Computed values

With HSE, we obtain for tetragonal Ti4Ru in I4/m a calculated bandgap energy of 0.00 eV. With DFT-LDA, we obtain for tetragonal RuPt2AuAl2 in P-4m2 a near-Fermi-level density of states (DOS, window half-width ≈ 0.2 eV) of 0.678 states/eV per atom. Calculations on rhombohedral YTi3Al8 in R3m with HSE yield a near-Fermi-level density of states (DOS, window half-width ≈ 0.4 eV) of 0.344 states/eV per atom. Calculations on monoclinic Mg4InGaP2N8 in Pm with r²SCAN yield a density of 4.131 g cm⁻³, an average nearest-neighbor distance of 1.797 Å, a unit-cell parameter a of 5.150 Å, a cell parameter along the b axis of 6.295 Å, a cell parameter along the c axis of 5.651 Å and a lattice angle β of the conventional cell of 90.11 °. Calculations on monoclinic CdH4O2Br2 in C2/m with HSE yield a calculated direct gap Eg,dir of 4.470 eV. With PET-OMat-S (machine-learned potential), we obtain for Y2Co2RhGe in C2/m an isotropic shear modulus μ (Hill approximation) of 44.21 GPa, a VRH-averaged elastic modulus E of 118.3 GPa, a maximum phonon frequency at Γ (simulation cell) of 270.7 cm^-1, an alloy formation enthalpy from the R-3m parent compounds Y2Rh3Ge and Y2Co3Ge of -3.162 meV/atom, a ν (Hill average) of 0.338 and an aggregate compressional wave velocity VP of 4.789 km/s. With GGA-PBEsol, we obtain for trigonal Sn2GeC5 in P3m1 a near-Fermi-level density of states (DOS, window half-width ≈ 0.2 eV) of 0.050 states/eV per atom. Calculations on scheelite-type LuVO4 with HSE yield an average volume per atom of 11.5 Å^3/atom. In the lab, LuVO4 (I41/amd) shows a volume of 12.80 Å³/atom (298 K, diffraction). With GGA-PBEsol, we obtain for TaNb5C3 in Cm an average volume per atom of 13.7 Å^3/atom. Calculations on cubic SrAg2In in F-43m with r²SCAN yield an E_form of -0.12 eV/atom. With MACE-MPA-0 (machine-learned potential), we obtain for tetragonal Li2BaTiO4 in I-42m a min. optical phonon freq. at Γ (imag. as negative) of 137.2 cm^-1. Calculations on Sr2ZnCuO4 in Amm2 with GGA-PBEsol yield a total magnetic moment per atom of 0.12 μ_B/atom. Calculations on rhombohedral HgAlAsSe in R3m with GGA-PBEsol (remark: without LO-TO splitting) yield a maximum zone-center phonon frequency (no LO-TO splitting) of 344 cm^-1. With GGA-PBEsol, we obtain for FeSi-type ReSi an E_form of -0.36 eV/atom. As measured, ReSi (P213) has a formation enthalpy of -52.7 kJ/mol (cubic, 298 K, uncertainty 20.9 kJ/mol). With PET-OMAD-S (machine-learned potential), we obtain for tetragonal MgHgGe2As4 in I-4 ([001] axis strained uniaxially by +2.4%) a min. optical phonon freq. at Γ (imag. as negative) of 31.09 cm^-1. With vdW-DF2, we obtain for monoclinic Y6In3PN2 in C2/m (remark: doubtful: it includes the strain energy of another functional's geometry) an E_form of -1.00 eV/atom. Calculations on rhombohedral Mg2Ni3In in R-3m with GGA-PBEsol yield an E_form of -0.16 eV/atom. Calculations on tetragonal InAl2NP2 in I-4m2 with MACE-MPA-0 (machine-learned potential) yield a bulk modulus B of 104 GPa. With GGA-PBEsol, we obtain for NbW3CN3 in Pmm2 a room-temperature resistivity of 21.6 micro-ohm cm. Calculations on Cu2SiO3 in Cmc21 (-1.6% biaxial strain in the (100) plane) with PET-MAD-S 1.6+D3(BJ) (machine-learned potential) yield a min. optical phonon freq. at Γ (imag. as negative) of 54.41 cm^-1. Calculations on Y2CuZnAs2O2 in P-4m2 (+1.6% biaxial strain in the (110) plane) with HSE yield a calculated bandgap energy of 0.00 eV. Calculations on rhombohedral SiCl3 in R-3 with r²SCAN+D3(BJ) (remark: without LO-TO splitting) yield a maximum zone-center phonon frequency (no LO-TO splitting) of 619 cm^-1. With HSE06+D3(BJ), we obtain for InGaSTe in P-3m1 (-1.5% biaxial strain in the (0001) plane, other dimensions held) a calculated bandgap energy of 0.40 eV. Calculations on rhombohedral Ta2NiAl3 in R-3m with GGA-PBEsol yield an E_form of -0.46 eV/atom.